Simulation summary

DFT-HSE06 predicts that H8NC3Cl in P21/c (+2.4% uniaxial strain along [010], other dimensions held) has a calculated direct band gap of 7.061 eV and a hole conductivity effective mass (directional harmonic mean) of 3.394 mₑ. B1WC predicts that C14H16Cl2N2O6 in P-1 has a calculated direct band gap of 2.573 eV. HSE06@PBE predicts that YAuO2 in #194 (under biaxial strain of -0.5% in the (0001) plane) has a calculated direct band gap of 3.396 eV. DFT-r2SCAN predicts that CsLaZnF6 in #149 has a calculated direct band gap of 5.804 eV. DFT-HSE06 predicts that NaNbS3 in #38 has a calculated direct band gap of 1.470 eV. DFT-HSE06 predicts that tetragonal SrHfO3 in #140 (under uniaxial strain of -0.75% in the [110] direction) has a calculated direct band gap of 5.702 eV, an E_strain of 0.750 meV/atom and a uniaxial tensile stress (negative in compression) of -2.165 GPa. Experimentally, SrHfO3 (Pnma) has a band gap of 6.1 eV (film, spectroscopic ellipsometry). HSE06@PBE gives InGa3Al2N6 in #146 a calculated direct band gap of 3.210 eV. GAM gives PbSnTe2 in #123 a calculated direct band gap of 0.412 eV.